Calculated properties

Formula, Symmetry, System, Theory, Remark, Result, measured
Ni2Ga3, P-3m1, -, r²SCAN, -, "density of states within about 0.2 eV of the Fermi level 0.252 states/eV per atom; Drude plasma energy (mean over directions) 5.553 eV; Drude plasma energy (in the basal plane) 5.956 eV; Drude plasma energy (along c) 4.643 eV; resistivity times mean free path, ρλ (mean over directions) 13.21 10⁻¹⁶ Ω m²; resistivity times mean free path, ρλ (in the basal plane) 11.62 10⁻¹⁶ Ω m²", -
Sr2AsI, R-3m, -, LDA, -, volume 33.1 Å³/atom, -
B2 RuGa, Pm-3m, -1% biaxial strain in the (110) plane, PBEsol, -, phonon-limited resistivity at 300 K 10.8 μΩ cm, -
antifluorite potassium telluride, -, under uniaxial strain of +2% in the [001] direction, GW (G0W0 from PBE), -, computed smallest direct gap 3.618 eV, -
rock-salt hafnium carbide, -, -0.5% equibiaxial strain in (110), r²SCAN, -, "density of states within about 0.2 eV of the Fermi level 0.123 states/eV per atom; Drude plasma energy (mean over directions) 3.660 eV; resistivity times mean free path, ρλ (mean over directions) 28.17 10⁻¹⁶ Ω m²; energy relative to the unstrained cell 1.109 meV/atom; mean in-plane stress, positive in tension -2.884 GPa", -
dibarium nitride (Ba2N), R-3m, +3% equibiaxial strain in (0001), optB88-vdW, -, "density of states within about 0.2 eV of the Fermi level 0.537 states/eV per atom; mean Fermi velocity 3.097 10⁵ m/s; mean in-plane stress, positive in tension 2.030 GPa", -
rock-salt NbC, Fm-3m, -1.6% biaxial strain in the (001) plane, revPBE, -, volume 11.1 Å³/atom, unstrained NbC (Fm-3m): volume 11.16 Å³/atom (diffraction)
Al3Cu, Pm-3m, -, PBEsol, -, volume 14.8 Å³/atom, -
Al2PSb, P-4m2, under uniaxial strain of -2% in the [100] direction, PBEsol, -, volume 24.2 Å³/atom, -
TiRuPtSi2, I-4m2, at the lattice parameters of ZrRuPtSi2, r²SCAN, -, "density of states within about 0.2 eV of the Fermi level 0.518 states/eV per atom; Drude plasma energy (mean over directions) 4.272 eV; Drude plasma energy (in the basal plane) 3.730 eV; Drude plasma energy (along c) 5.189 eV; resistivity times mean free path, ρλ (mean over directions) 12.97 10⁻¹⁶ Ω m²; resistivity times mean free path, ρλ (in the basal plane) 16.05 10⁻¹⁶ Ω m²", -
NaCl-type lanthanum monosulfide, -, -, PBE, -, formation energy -2.17 eV/atom, formation enthalpy -456 kJ/mol (298 K)
alpha-titanium, P6_3/mmc, -1.6% equibiaxial strain in (0001), r²SCAN, -, "resistivity times mean free path, ρλ (in the basal plane) 13.70 10⁻¹⁶ Ω m²; resistivity times mean free path, ρλ (along c) 10.30 10⁻¹⁶ Ω m²; energy relative to the unstrained cell 6.472 meV/atom; mean in-plane stress, positive in tension -3.737 GPa", -
Pd2AgSn, P-6m2, at the lattice parameters of Au2AgSn, vdW-DF-cx, -, density of states within about 0.2 eV of the Fermi level 0.371 states/eV per atom; mean Fermi velocity 6.573 10⁵ m/s, -
PtCu, I4_1/amd, -, r²SCAN, -, "resistivity times mean free path, ρλ (along c) 11.20 10⁻¹⁶ Ω m²", -
TiWCN, P4/mmm, -, PBE, doubtful, mean Fermi velocity 6.608 10⁵ m/s, -
HfTa3C4, P4/mmm, -, PBEsol, -, lowest optical phonon at the zone centre (negative if imaginary) 114.8 cm⁻¹; resistivity from phonons at 300 K (in the basal plane) 20.98 μΩ cm; resistivity from phonons at 300 K (along c) 17.08 μΩ cm; electron-phonon coupling constant λ 0.726; electrons' mean free path at 300 K 4.822 nm, -